Computed values

Within DFT-r2SCAN, hexagonal Pd3Zr3Mg2 (P63/mcm, no. 193) is found to have a volume per atom of 19 Å^3/atom.

orthorhombic AuCeRbS3 (Cmcm, no. 63) was studied in r²SCAN+rVV10, where its volume per atom equals 26 Å^3/atom.

Within r²SCAN+U, trigonal PuScKBr6 (P-31c, no. 163) is found to have a volume per atom of 36 Å^3/atom.

Within DFT-r2SCAN, tetragonal Au2Sr2Ba (P4/mbm, no. 127) is found to have a volume per atom of 34 Å^3/atom.

Within DFT-r2SCAN, rhombohedral Al4Ir2RhCa (R-3m, no. 166) is found to have a volume per atom of 17 Å^3/atom.

Within DFT-r2SCAN, Pd3Zn4 (R-3m) is found to have a volume per atom of 15 Å^3/atom.

Within r²SCAN+U, trigonal Ru2CoBa3O9 (P-3m1, no. 164) is found to have a volume per atom of 13 Å^3/atom.

SrIn2UCl8 (Pmmm) was studied in r²SCAN+rVV10, where its volume per atom equals 29 Å^3/atom.

Within r²SCAN+rVV10, tetragonal NiRb3O2 (P42/mnm, no. 136) is found to have a volume per atom of 23 Å^3/atom.

Within r²SCAN+rVV10, monoclinic KCd3Cl7·4H2O (P21/m, no. 11) is found to have a volume per atom of 16 Å^3/atom. Measurements on it find a volume of 16.45 Å³/atom (diffraction).

SrCaAg2Cl6 (R3) was studied in r²SCAN+rVV10, where its volume per atom equals 26 Å^3/atom.

rhombohedral Mn2Ra3O8 (R-3m, no. 166) was studied in r²SCAN+U, where its volume per atom equals 17 Å^3/atom.

SrMgCuGe2 (I-4m2) was studied in DFT-r2SCAN, where its volume per atom equals 21 Å^3/atom.

ScZr4Zn (P4/mmm) was studied in DFT-r2SCAN, where its volume per atom equals 22 Å^3/atom.

Within DFT-r2SCAN, rhombohedral ZnPdCo2Sc4 (R-3m, no. 166) is found to have a volume per atom of 17 Å^3/atom.

Ba2Ga3Al5 (Ibam) was studied in DFT-r2SCAN, where its volume per atom equals 23 Å^3/atom.

tetragonal Hf2Mg2BaO7 (I4/mmm, no. 139) was studied in DFT-r2SCAN, where its volume per atom equals 13 Å^3/atom.

C12H8BrCuN2 (P-1) was studied in r²SCAN+rVV10, where its volume per atom equals 11 Å^3/atom. In experiments on it, the volume is 12.07 Å³/atom (173 K, diffraction).

monoclinic AlGa2Ag8 (C2/m, no. 12) was studied in DFT-r2SCAN, where its volume per atom equals 17 Å^3/atom.

Within DFT-r2SCAN, monoclinic Pb3Ba2O8 (C2/m, no. 12) is found to have a volume per atom of 18 Å^3/atom.

Within DFT-r2SCAN, orthorhombic AuSc5Sb2 (Pbam, no. 55) is found to have a volume per atom of 23 Å^3/atom.

Within DFT-r2SCAN, hexagonal Pd6Ca2P3 (P-62m, no. 189) is found to have a volume per atom of 17 Å^3/atom.

Within r²SCAN+U, monoclinic Na2MnAsO7C (P21/m, no. 11) is found to have a volume per atom of 13 Å^3/atom.

Within r²SCAN+U+rVV10, monoclinic VMgTlBr6 (C2, no. 5) is found to have a volume per atom of 31 Å^3/atom.